{"formula": "Cu2Pd8Fe", "sg": "#12", "case": "under biaxial strain of -1% in the (001) plane", "xc": "EAM (force field)", "volume [Å³ per atom]": 13.9}
{"formula": "SnFe2", "sg": "#194", "xc": "MACE-MPA-0 (machine-learned potential)", "volume [Å³ per atom]": 14.8, "experimental value": "volume = 13.45 Å³/atom (diffraction)"}
{"formula": "NbTl2CsSe4", "sg": "#121", "xc": "HSE06", "volume [Å³ per atom]": 35.4}
{"formula": "Ba2MgSeO6", "sg": "Fm-3m", "case": "-2.4% biaxial strain in the (001) plane", "xc": "PBEsol", "volume [Å³ per atom]": 12.2}
{"formula": "CuNa2SbS4", "sg": "#38", "case": "under biaxial strain of +1.5% in the (001) plane", "xc": "PBEsol", "volume [Å³ per atom]": 25.0}
{"formula": "BiAu2Sr2", "sg": "#127", "xc": "MACE-MPA-0 (machine-learned potential)", "volume [Å³ per atom]": 29.6}
{"formula": "Ag2Fe", "sg": "#62", "xc": "MACE-MPA-0 (machine-learned potential)", "volume [Å³ per atom]": 16.3}
{"formula": "radium oxide", "sg": "#216", "xc": "GAM", "volume [Å³ per atom]": 29.9}
{"formula": "Sn2PbSrO6", "sg": "#125", "xc": "r2SCAN", "volume [Å³ per atom]": 13.4}
{"formula": "BiIn2Pd4Zr4Sb", "sg": "#82", "case": "under biaxial strain of +1% in the (001) plane", "xc": "PET-OMAD-S (machine-learned potential)", "volume [Å³ per atom]": 21.4}
{"formula": "Sn3Zr2Se10", "sg": "#12", "case": "uniaxially strained by +0.8% along [010]", "xc": "r²SCAN+D3(BJ)", "volume [Å³ per atom]": 26.3}
{"formula": "Ga4As3Bi", "sg": "P-43m", "xc": "HSE06", "volume [Å³ per atom]": 24.8}
{"formula": "CuAu2Pd5", "sg": "#139", "case": "uniaxially strained by +0.75% along [100]", "xc": "SevenNet-0 (machine-learned potential)", "volume [Å³ per atom]": 15.7}
{"formula": "ordered NbS0.5Se0.5Te", "sg": "#156", "xc": "r²SCAN+rVV10", "volume [Å³ per atom]": 24.3}
{"formula": "ZnCuBaGe2", "sg": "#119", "xc": "PET-OMat-S (machine-learned potential)", "volume [Å³ per atom]": 21.3}
{"formula": "Nb5TaC3S6", "sg": "#8", "xc": "BEEF-vdW", "volume [Å³ per atom]": 16.9}
{"formula": "TaW5Mo", "sg": "Fmm2", "case": "-3% biaxial strain in the (001) plane", "xc": "r2SCAN", "volume [Å³ per atom]": 15.6}
{"formula": "RuMn5Pt6", "sg": "#12", "xc": "MACE-MPA-0 (machine-learned potential)", "remark": "not the ground state", "volume [Å³ per atom]": 14.9}
{"formula": "TiRuAl2", "sg": "F-43m", "case": "+1.5% biaxial strain in the (111) plane", "xc": "HSE06", "volume [Å³ per atom]": 14.4}
{"formula": "SnZr4InN4", "sg": "#8", "xc": "r2SCAN", "volume [Å³ per atom]": 16.1}
{"formula": "Sc4PSeS2", "sg": "#10", "case": "under biaxial strain of +2% in the (100) plane", "xc": "PET-OMat-S (machine-learned potential)", "volume [Å³ per atom]": 19.2}
{"formula": "AlGa2N2As", "sg": "#44", "xc": "r2SCAN", "volume [Å³ per atom]": 14.4}
{"formula": "ordered LiMg0.5Zn0.5N", "sg": "#160", "xc": "PBEsol", "volume [Å³ per atom]": 9.9}
{"formula": "NbCu2", "sg": "P6/mmm", "xc": "PBEsol", "volume [Å³ per atom]": 13.3}